First-principles data

GGA-PBEsol predicts that Ga at the Zn position (Ga(Zn)) in MgZnSi2O6 in R3 (1/4 substitution) (remark: doubtful) has a maximum local spin moment of 0.393 μ_B. SCC-DFTB (tight binding) predicts that the (110) elemental silicon-II surface (21.9 Å thick) has a calculated band gap of 0.00 eV. In experiments on bulk Si (phase not stated), the band gap is 1.1 eV (indirect, bulk). GGA-PBEsol predicts that the (100) surface of NiZnAl4 intermetallic in I422 (6.0 Å thick) has a ⟨dNN⟩ of 2.398 angstrom, a slab thickness between the outermost nuclei of 4.739 angstrom and a smallest interatomic separation of 2.378 angstrom. PET-MAD-S 1.6+D3(BJ) (machine-learned potential) gives a 2D sheet of PbZnSeTe in R3m (number of layers: 1) an E_form of -0.34 eV per atom. LDA gives Se at the N position (Se(N)) (site 2 of 2) in beta-trisilicon tetranitride (1/16 substitution) a calculated max. energy gap near EF of 1.865 eV and a calculated energy separation between the highest filled and lowest empty states of 0.000 eV. In the lab, undoped Si3N4 (amorphous) shows a band gap of 5.0 eV (stoichiometric). GGA-PBEsol predicts that Sc2Pt intermetallic in Pnma has an electronic density of states near the Fermi level (within about 0.4 eV) of 1.010 states/eV per atom. GGA-PBEsol gives a neutral N vacancy (V(N)) (site 1 of 4) in titanium niobium nitride (TiNb7N8) in Pmm2 (32-atom supercell, referenced to the pure elements) a ΔEf of 3.18 eV. LDA gives the (010) Sn2Sb2Se5 surface in Cm (8.9 Å thick) an IP of 4.95 eV. GGA-PBE gives CsCdBr3 in P63/mmc an E_form of -1.54 eV per atom. Experiment gives it a formation enthalpy of -743 kJ/mol (powder, 298.1 K, solution calorimetry). r²SCAN gives a neutral Ti vacancy in A15 Ti3Ir in Pm-3n (32-atom cell) an electronic density of states near the Fermi level (within about 0.4 eV) of 1.215 states/eV per atom. PBE+D3(BJ) predicts that cadmium magnesium chloride (CdMgCl4) in C2/m has a calculated band gap of 3.92 eV. GGA-PBE gives tantalum nitride (Ta4N5) in I4/m an electronic density of states near the Fermi level (within about 0.2 eV) of 0.176 states/eV per atom. LDA gives S substituting for N in NbW2C2N in P3m1 (1 in 4) an energy of substitution of 2.21 eV. GGA-PBE gives a (100) slab of tantalum tungsten oxide (TaWO4) (approximately 10 Å in thickness, {110}-oriented in the parent tetragonal frame, selenium in place of the outermost oxygen) an electronic density of states near the Fermi level (within about 0.2 eV) of 0.445 states/eV per atom. GGA-PBEsol gives hafnium indium carbide MAX phase a unit-cell parameter a of 3.287 angstrom and a lattice constant c of 14.70 angstrom. As measured, it has a = 3.31 Å (powder, X-ray diffraction). PBE+D3(BJ) gives Hf3ZrP4I4 in P3m1 (remark: doubtful) an electron effective mass of 0.55 m_e.